First-principles data

[r2SCAN meta-GGA] Ca2Pt8Si [Amm2]: mean Bader charge on calcium atoms = 1.50 e, mean Bader charge on platinum atoms = -0.60 e, mean Bader charge on silicon atoms = 1.83 e
[r²SCAN+U] RbAcCuO3 [C2/m]: net magnetic moment μ = 0.00 μ_B/atom
[r2SCAN meta-GGA] Ba2Mg4GaGe3 [P-4m2]: Drude plasma energy ħΩ_p = 3.37 eV, Fermi-surface rms average of v_F = 4.99 ×10⁵ m/s, ρ·λ = 25.4 ×10⁻¹⁶ Ω m², minimum plasma energy ħω_p = 1.22 eV, highest plasma frequency ω_p in any direction = 4.03 eV, best-axis ρλ = 18.5 ×10⁻¹⁶ Ω m²
[r2SCAN meta-GGA] SrIr2Al3 [Cmcm]: minimum iridium–aluminum bond distance d_min = 2.49 Å, minimum strontium–aluminum bond distance d_min = 3.20 Å
[r²SCAN+rVV10] SbP2O6F2 [P-3]: G = 20.4 GPa, Young's modulus = 48.8 GPa, lateral contraction ratio ν = 0.20, density ρ = 3.51 g cm⁻³, bulk modulus B = 25.4 GPa, universal elastic anisotropy index = 1.5
[r2SCAN meta-GGA] apatite-type Ba2La3Si3O12F: G = 49.0 GPa, Young's modulus = 128 GPa, lateral contraction ratio ν = 0.30, density ρ = 5.18 g cm⁻³, bulk modulus B = 107 GPa, universal elastic anisotropy index = 0.03
[r2SCAN meta-GGA] Eu4B4O11F2 [C2/c]: band gap pressure coefficient = 9.9 meV/GPa, calculated dE_g/d ln V = -1.38 eV, calculated direct band gap deformation potential ∂E_g,dir/∂ln V = -1.37 eV, normalized volume derivative of the magnetic moment, (V/M)(dM/dV) = 0.18, bulk modulus B = 139 GPa
[r2SCAN meta-GGA] YbNi2 [Fd-3m]: Drude plasma energy ħΩ_p = 3.14 eV, Fermi-surface rms average of v_F = 1.98 ×10⁵ m/s, ρ·λ = 12.8 ×10⁻¹⁶ Ω m², spin polarisation of the current = 27 %
[r²SCAN+U] 4H-SrMnO3: G = 81.5 GPa, Young's modulus = 205 GPa, lateral contraction ratio ν = 0.26, density ρ = 5.42 g cm⁻³, bulk modulus B = 140 GPa, universal elastic anisotropy index = 0.27; vs experiment: bulk modulus = 115.6 GPa (4-layer polytype, powder, synchrotron XRD in diamond anvil cell)
[r2SCAN meta-GGA] ScZrAs2 [P4/mmm]: scandium electric field gradient (V_zz) = 0.04 ×10²¹ V/m², Sc quadrupolar asymmetry parameter η_Q = 0.00, magnitude of C_Q(Sc) = 0.237 MHz, highest pure quadrupole resonance frequency of scandium = 0.051 MHz, zirconium electric field gradient (V_zz) = -1.05 ×10²¹ V/m², Zr quadrupolar asymmetry parameter η_Q = 0.00
[r²SCAN+U] V2OF5 [C2]: average volume per atom = 12.6 Å3/atom
[r2SCAN meta-GGA] Sc3NiZn2 [P4/mmm]: mean Bader basin volume V_Bader of Sc = 11.8 Å3, mean Bader basin volume V_Bader of Ni = 22.2 Å3, mean Bader basin volume V_Bader of Zn = 23.6 Å3